[SevenNet-l3i5 (machine-learned potential)] rhombohedral HfTi2V2N5 (space group R3m, no. 160) (remark: without LO-TO splitting): highest-frequency Γ mode without LO–TO splitting = 598 1/cm
[PBEsol] rhombohedral CaNiBr6 (space group R-3, no. 148): elastic stiffness coefficient c13 = 26.11 GPa, elastic stiffness coefficient c33 = 49.69 GPa, elastic stiffness coefficient c44 = 12.53 GPa, ν (Hill average) = 0.359, shear sound speed (polycrystalline) = 1.465 km s⁻¹, ΘD (elastic) = 165.2 K
[SevenNet-0 (machine-learned potential)] tetragonal Lu2Pt2In (space group P4/mbm, no. 127): V/N = 21.3 Å³ per atom
[PBEsol] monoclinic Rh4CoNiAl6 (space group C2/m, no. 12): min. optical phonon freq. at Γ (imag. as negative) = 140.9 1/cm
[SevenNet-0 (machine-learned potential)] tetragonal Zr4CuIn3 (space group P4/mmm, no. 123), on the lattice of Zr4AuIn3: G_Hill = 20.60 GPa, Young's modulus (Voigt–Reuss–Hill average) = 57.46 GPa, elastic stiffness coefficient c11 = 103.7 GPa, elastic stiffness coefficient c12 = 77.69 GPa, elastic stiffness coefficient c13 = 87.19 GPa, elastic stiffness coefficient c33 = 115.7 GPa
[PET-OMat-S (machine-learned potential)] hexagonal Cr5Ge3C (space group P63/mcm, no. 193): B0 = 148 GPa
[r2SCAN+D3(BJ)] triclinic C5H10N2O7P2 (space group P-1, no. 2), at 4 GPa: calculated electronic band gap = 5.08 eV
[MS0] orthorhombic FeTi2Si2 (space group Immm, no. 71) (remark: doubtful: it includes the strain energy of another functional's geometry): formation enthalpy = -0.54 eV/atom
[LAK] tetragonal BaMgAg2Al (space group I-4m2, no. 119), +1% uniaxial strain along [110]: density of electronic states g(E) within roughly 0.2 eV on either side of the Fermi level = 0.528 states/eV per atom
[AM05] tetragonal ordered Cd0.5Zn0.5Te (space group P-4m2, no. 115), +1% uniaxial strain along [110]: directionally averaged hole effective mass (harmonic mean) = 0.175 m0
[MACE-MPA-0 (machine-learned potential)] monoclinic Pt2Ru2GeSi3 (space group Pm, no. 6): min. optical phonon freq. at Γ (imag. as negative) = 61.37 1/cm
[MACE-MPA-0 (machine-learned potential)] Ge7Si6C3 (space group R3m), at 12 GPa: V/N = 15.9 Å³ per atom
[DD-PBE0] rhombohedral RbKSrCr2O8 (space group R3m, no. 160), +1.5% biaxial strain in the (0001) plane: calculated electronic band gap = 6.15 eV
[LDA] tetragonal Be12Ti (space group I4/mmm, no. 139): density of electronic states g(E) within roughly 0.4 eV on either side of the Fermi level = 0.215 states/eV per atom
[r2SCAN] orthorhombic Hf2C3 (space group Cmcm, no. 63): density of electronic states g(E) within roughly 0.2 eV on either side of the Fermi level = 0.128 states/eV per atom
[vdW-DF3-opt1] tetragonal Ag2CuRu2 (space group I4/mmm, no. 139): formation enthalpy = 0.24 eV/atom
[vdW-DF2] trigonal Se (space group P3121, no. 152), +4.5% uniaxial strain along [11-20], other dimensions held (remark: without LO-TO splitting): highest-frequency Γ mode without LO–TO splitting = 193 1/cm [experimental value: unstrained Se (P3221): highest zone-centre phonon = 237 cm⁻¹ (Raman-active A1 mode)]
[PET-OMat-S+D3(BJ) (machine-learned potential)] wurtzite ZnO (space group P63mc): V/N = 12.1 Å³ per atom [experimental value: volume = 11.90 Å³/atom (293 K, diffraction)]
[SevenNet-0 (machine-learned potential)] Sc2O3 (space group Pbca): formation enthalpy = -3.55 eV/atom [experimental value: Sc2O3 (Ia-3): formation enthalpy = -1906.7 kJ/mol (298 K)]
[HSE06+BSE] SrHfSb2O8 (space group P-3), on the lattice of SrHfP2O8: lowest direct exciton binding energy = 0.799 eV, energy of the first bright exciton = 3.216 eV, onset energy of strong light absorption (abs. coeff. 10/μm) = 3.102 eV, spectral reflectance at 589 nm = 12.33 %, refractive index at 589 nm = 2.083
[rSCAN] monoclinic Sn5Ge6C (space group Pm, no. 6) (remark: doubtful: it includes the strain energy of another functional's geometry): formation enthalpy = 0.33 eV/atom
[SevenNet-0 (machine-learned potential)] tetragonal Zr5Te4 (space group I4/m, no. 87), +1.6% biaxial strain in the (001) plane: V/N = 26.1 Å³ per atom [experimental value: unstrained Zr5Te4 (I4/m): volume = 24.74 Å³/atom (293 K, diffraction)]
[HSE06] monoclinic SnReS4 (space group C2/m, no. 12): calculated electronic band gap = 0.00 eV
[HSE06] B7AlAs2Sb6 (space group Pm): calculated electronic band gap = 0.45 eV
[MACE-MPA-0 (machine-learned potential)] orthorhombic MgHg4Zn2Te7 (space group Imm2, no. 44): V/N = 34.6 Å³ per atom
[HSE06] HgCd4Se2Te3 (space group R3m), on the lattice of HgZn4Se2Te3: calculated electronic band gap = 1.07 eV
[r2SCAN] Y4P3Bi (space group Pm-3m): unit cell dimension a = 5.858 Å, ρ_calc = 5.431 g/cm3, average nearest-neighbor distance = 2.929 Å, min. Bi–1NN distance = 2.929 Å, longest Bi–neighbour distance in the first coordination sphere = 2.929 Å
[TASK] Cr4Al3 (space group I4/mmm), -1.6% biaxial strain in the (001) plane (remark: doubtful): net spin moment = 0.15 μB/atom
[PBEsol] tetragonal Na2ZnSnSe4 (space group I-42m, no. 121), I-42m order with 33% unlike pairs: total energy minus that of the I-42m configuration in which 100% of pairs are unlike = 47.43 meV per atom
[HSE06] orthorhombic La5P4S (space group Immm, no. 71): formation enthalpy = -1.96 eV/atom
[PBE0-1/3] antiperovskite Ba3SnO (space group Pm-3m) (remark: doubtful: the k-mesh, or the interpolation on it, may be too coarse): calculated minimum direct energy gap = 0.652 eV
[PBEsol] tetragonal In4C2SSe (space group I-4, no. 82): electron effective mass = 0.05 m0